| compound | symmetry | case | theory | remark | result | expt. |
|---|---|---|---|---|---|---|
| SmOF | P63/m | temperature: 300 | Boltzmann equation in PET-OMat, on a structure that the potential relaxed and DFT didn't | - | Tr(κ_L)/3 at 300 K (BTE, ML interatomic potential) 3.63 W/(m K); MLIP-BTE lattice thermal conductivity κ_L in the best-conducting direction at 300 K 4.54 W/(m K); LTC in the most thermally resistive direction at 300 K from the phonon Boltzmann equation with MLIP force constants 3.17 W/(m K); max-to-min anisotropy ratio of the phonon thermal conductivity at 300 K from BTE calculations with a machine-learned force field 1.43; mean phonon thermal conductivity κ_ph at 300 K for isotopically pure material (Boltzmann transport, machine-learned force field) 3.65 W/(m K); average phonon linewidth as a percentage of frequency at 300 K from a BTE calculation with a machine learning potential (MLP) 3.4 % | - |
| Na2PdH6 | Fm-3m | - | r²SCAN | - | magnetic moment per atom 0.0 μB/atom | - |
| B2 BeCo | - | - | r²SCAN | - | mean atomic volume 9 Å³/atom | volume 8.85 Å³/atom (diffraction) |
| NiPa₂Si₃ | P6̄m2 | - | r²SCAN | - | mean atomic volume 18 Å³/atom | - |
| NaBiTi2O6 | P21 | - | r²SCAN | - | enthalpy of formation -2.6 eV per atom | - |
| IrTiP | F4̄3m | - | vdW-DF3-opt2 | - | enthalpy of formation -0.9 eV per atom | - |
| BaSi5 | P6/mmm | - | a learned potential | - | energy of the lowest competing structure from a structure search relative to this crystal (both relaxed with an MLIP only) -104 meV atom⁻¹ | - |
| ZrHg₃Te₂Br₆ | R3̄m | - | r²SCAN+rVV10 | - | magnetic moment per atom 0.0 μB/atom | - |
| SnNaP | R3m | - | r²SCAN+rVV10 | - | lowest optic-mode frequency ω_opt,min 103 cm^-1; top of the phonon spectrum at Γ with the LO–TO correction applied 326 cm^-1; frequency ω for in-phase motion of sodium and its periodic copies 122 cm^-1 | - |
| GaNbZr | P6₃/mmc | - | r²SCAN | - | mean atomic volume 18 Å³/atom | - |
| Mg₆SbPN₂ | P4/mmm | - | HSE | - | theoretical minimum direct energy gap 1.82 eV; theoretical SOC-corrected band gap 1.63 eV; calculated density 3.54 g/cc; decomposition energy (negative if stable) 15 meV atom⁻¹ | - |
| CrB-type AlHf | - | - | BEEF-vdW | - | magnetic moment per atom 0.0 μB/atom | - |
| ilmenite cadmium metastannate | R3̄ | - | r²SCAN | - | enthalpy of formation -1.6 eV per atom | - |
| indium monobismuthide | P4/nmm | - | LDA | - | enthalpy of formation 0.0 eV per atom | - |
| BaZn2Sn2 | P4/nmm | - | r²SCAN | - | spectral bandwidth of optical hyperbolicity 0.32 eV; chroma 3; CIE 1976 lightness (L*) 79; red–green coordinate a* -2; CIE 1976 colour parameter b* -3; smallest principal value of ħω_p 1.88 eV | - |
| Sn₃TlRb₂F₉ | Amm2 | - | GGA-PBEsol | - | mean atomic volume 22 Å³/atom | - |
| InSiTe₃ | R3̄ | - | r²SCAN+rVV10 | - | calculated density 5.58 g/cc; decomposition energy (negative if stable) -52 meV atom⁻¹; cohesive energy of the solid 3.29 eV per atom | - |
| SnSb₂Te | R3̄m | - | r²SCAN | - | magnetic moment per atom 0.0 μB/atom | - |
| In₄LuP₅S₂₀ | C2 | - | r²SCAN, of the electrons alone, at long wavelengths | - | n_max − n_min 0.033; refractive index 2.309 | - |
| Sn₃Se₂S | P2₁/m | - | vdW-DF-cx | - | magnetic moment per atom 0.0 μB/atom | - |
| Pd₃H₂ | P3̄m1 | - | r²SCAN | - | calculated density 10.64 g/cc; DOS(E_F) 0.25 per eV per atom | - |
| Hg₂Au₄MgPr₂ | R3̄m | - | r²SCAN | 4f moments left out | magnetic moment per atom 0.0 μB/atom | - |
| Pb₂MgCa | P4/mmm | wavelength: 633, thickness: 10 | GGA-PBEsol | - | smallest principal value of ħω_p 6.32 eV; power reflection coefficient at 633 nm 73 %; quasi-static Q_LSPR (−ε_1/ε_2) at 633 nm 1.27; CIE 1976 lightness (L*) 85; red–green coordinate a* 3; CIE 1976 colour parameter b* 6 | - |
| AgCsS | Cmcm | - | r²SCAN+rVV10 | - | calculated density 4.71 g/cc; decomposition energy (negative if stable) -18 meV atom⁻¹; cohesive energy of the solid 3.15 eV per atom | - |